DFT results

crystal  space group  system  method  remark  result  experiment
tetragonal ZrFeMnGe2  I-4m2  1.5 GPa  PBEsol  -  ΔV/V -0.888 %  -
trigonal Na2TeF6  P-31c  -  PET-MAD-S 1.6+D3(BJ) (machine-learned potential)  -  E_f -2.57 eV atom⁻¹  -
monoclinic SnZn2Cu4GeSe8  C2  0.5 GPa  PET-OMAD-S (machine-learned potential)  -  volume per atom 21.8 Å³/atom  -
Ti2AlN  P63/mmc  +0.8% uniaxial strain along [0001]  PET-OMat-S (machine-learned potential)  -  volume per atom 13.3 Å³/atom  -
monoclinic Sn2Cd5S7  C2/m  2 GPa  PBEsol  -  mean density of states in a window of roughly ±0.4 eV centred on EF 0.121 states/eV per atom  -
cubic Zr4BN3  Pm-3m  6 GPa  r2SCAN  -  volume per atom 12.3 Å³/atom  -
rhombohedral Zn2Lu3Y3N2  R-3m  -  r2SCAN  -  E_f -0.94 eV atom⁻¹  -
tetragonal Ga2BeTe4  I-4  under biaxial strain of -1% in the (001) plane  LDA  -  directionally averaged hole effective mass (harmonic mean) 0.223 m₀  -
alpha-Ta2C  P-3m1  -  LDA  doubtful  Fermi-surface average of vF 3.998 10⁵ m/s  -
SnS  P21/m  -  r²SCAN+rVV10  -  calculated min. direct gap 0.993 eV  SnS (alpha-SnS, orthorhombic Pnma): smallest direct gap = 1.3 eV (single crystal, 300 K, spectroscopic ellipsometry)
Cs2KVBr6  Fm-3m  spins alternating (001) planes  r2SCAN  -  ρ_calc 3.832 g/cm3; average distance from each atom to its closest neighbor 2.895 Å  -
AuNiF6  P3  -  r2SCAN  -  E_f -1.48 eV atom⁻¹  -
tetragonal CoIrMo4Si2  P-4m2  -  r2SCAN  -  E_f -0.08 eV atom⁻¹  -
monoclinic C4H10N2Se4  P2_1/c  -  HSE06+D3(BJ)  -  calculated E_gap 0.00 eV  -
tetragonal Ni5Fe3  P4/mmm  9 GPa  mBEEF  -  net magnetization 1.46 μB per atom  -
trigonal Ni2Co5Si2Ge2  P3m1  -  LDA  -  mean density of states in a window of roughly ±0.4 eV centred on EF 0.911 states/eV per atom; largest atomic spin magnetic moment 0.002 Bohr magnetons  -